DFT-PBE run on CdZnSeTe (space group R3m), on the lattice of HgZnSeTe finished: calculated VBM–CBM gap = 0.00 eV
r2SCANh run on beta-Li3O4V, under uniaxial strain of -0.8% in the [010] direction finished: calculated minimum direct energy gap = 5.287 eV [experimental value: unstrained Li3O4V (Pmn21): optical gap = 3.87 eV (single crystal, UV-visible transmission edge)]
DFT-PBEsol run on CaSb2Zn2 (space group I4/mmm, #139), P = 4 GPa finished: average volume per atom = 22.4 Å³ per atom [experimental value: CaSb2Zn2 (P-3m1) at ambient pressure: volume = 25.50 Å³/atom (diffraction)]
PBE+D3(BJ) run on AlBP2 (space group P-3m1), at 1 GPa finished: average volume per atom = 14.1 Å³ per atom
PET-OMat-S (machine-learned potential) run on AgCu2Sn (space group F-43m, #216) finished: lowest optical phonon frequency at Γ (imaginary shown as negative) = 91.67 cm^-1
DFT-r2SCAN run on O4ScTa (space group Cmc2_1, #36), under uniaxial strain of -1.5% in the [010] direction finished: strain-induced change in total energy = 1.044 meV/atom, σ_uniaxial (tensile > 0) = -1.489 GPa
Tersoff (force field) run on GeSi5 (space group Imm2, #44), under uniaxial strain of +3% in the [001] direction finished: average volume per atom = 20.6 Å³ per atom
DFT-PBEsol run on simple cubic Sb finished: DOS near EF (about ±0.2 eV) = 0.492 states/eV per atom, Fermi-surface average of vF = 15.79 10⁵ m/s
DFT-PBE run on TlBr (space group F-43m), on the lattice of TlCl finished: hole effective mass (harmonic mean over directions) = 1.228 m0 [experimental value: unstrained TlBr (cubic, Pm-3m): hole mass = 0.7 m_e (polaron)]
PBE+D3(BJ) run on BiSbSe3 (space group R3m, #160) finished: average volume per atom = 27.2 Å³ per atom
DFT-PBE run on CdHgSeTe (space group R3m, #160), +1% (0001) biaxial strain finished: strain-induced change in total energy = 1.298 meV/atom, average in-plane stress (tensile positive) = 0.699 GPa
DFT-PBEsol run on YNbO4 (space group P2/c), -1% biaxial strain in the (010) plane finished: calculated minimum direct energy gap = 3.711 eV [experimental value: unstrained YNbO4 (C2/c): optical gap = 4.3 eV (luminescence excitation spectrum)]
DFT-PBEsol run on Ge9Sn (space group Imm2, #44) finished: formation energy = 0.02 eV atom⁻¹
PET-OMAD-S (machine-learned potential) run on AsGa2In3N6 (space group P3m1, #156) finished: average volume per atom = 13.9 Å³ per atom
DFT-r2SCAN run on Sn4S5Se3 (space group R3m) finished: hole effective mass (harmonic mean over directions) = 0.718 m0
PW91 run on O6Pb2TiZr (space group P4mm, #99) finished: calculated minimum direct energy gap = 2.806 eV
DFT-PBEsol run on CdTe3Zn2 (space group I-4m2, #119), applied [001]–[110] shear of +1.5% (remark: without LO-TO splitting) finished: highest-frequency Γ mode without LO–TO splitting = 185 cm^-1
MACE-MPA-0 (machine-learned potential) run on C2CrHf3N2 (space group P4mm, #99) finished: bulk modulus K = 242 GPa
DFT-PBEsol run on half-Heusler AuMgSn (space group F-43m, #216), P = 3 GPa finished: DOS near EF (about ±0.2 eV) = 0.330 states/eV per atom, Fermi-surface average of vF = 10.36 10⁵ m/s
DFT-PBE run on BF10PPb (space group P-62m, #189) (remark: doubtful) finished: hole effective mass (harmonic mean over directions) = 5.138 m0
vdW-DF-cx run on H2SO3 (space group P1) (remark: doubtful) finished: hole effective mass (harmonic mean over directions) = 3.342 m0
DFT-PBE run on BaNi3Tl6 (space group Cmcm, #63) finished: highest spin moment of any atom = 0.000 μB
DFT-r2SCAN run on Pd4Se (space group P-42_1c, #114), lattice fixed to that of Pd4S finished: average nearest-neighbor distance ⟨dNN⟩ = 2.425 Å, mean distance d_avg of the 8 nearest atoms from the Se site = 2.449 Å
DFT-PBEsol run on Li2NbO6Ta (space group R3, #146) finished: average volume per atom = 10.5 Å³ per atom
DFT-PBEsol run on MnFe2Ni3 (space group P4/mmm), +0.5% biaxial strain in the (001) plane finished: net spin moment = 1.30 Bohr magnetons per atom
SCAN run on MnCoAgSn (space group F-43m), +1.6% uniaxial strain along [111] (remark: doubtful) finished: strain-induced change in total energy = 1.759 meV/atom, σ_uniaxial (tensile > 0) = 2.388 GPa
Tersoff (force field) run on SiGe7 (space group P-43m), -1.6% biaxial strain in the (111) plane finished: lowest optical phonon frequency at Γ (imaginary shown as negative) = 156.6 cm^-1
DFT-PBE run on CoGePtSi (space group Pm, #6) finished: DOS near EF (about ±0.2 eV) = 0.227 states/eV per atom
LAK run on HfSiO4 (space group P-6m2) (remark: doubtful) finished: hole effective mass (harmonic mean over directions) = 2.122 m0
MACE-MPA-0 (machine-learned potential) run on Ta2VC2Si (space group I4mm) finished: elastic stiffness c44 = 66.85 GPa, Poisson's ratio (Hill) = 0.319, polycrystalline longitudinal sound velocity = 6.105 km/s, polycrystalline transverse sound velocity = 3.149 km/s, ΘD (elastic) = 445.0 K
MACE-MPA-0 (machine-learned potential) run on AlAs3Ga2 (space group Imm2, #44) finished: G_VRH = 34.10 GPa, polycrystalline Young's modulus (Hill) = 88.21 GPa
DFT-PBE run on Li6SiTe8W (space group P-42m, #111), -1.6% (001) biaxial strain finished: strain-induced change in total energy = 1.053 meV/atom, average in-plane stress (tensile positive) = -0.295 GPa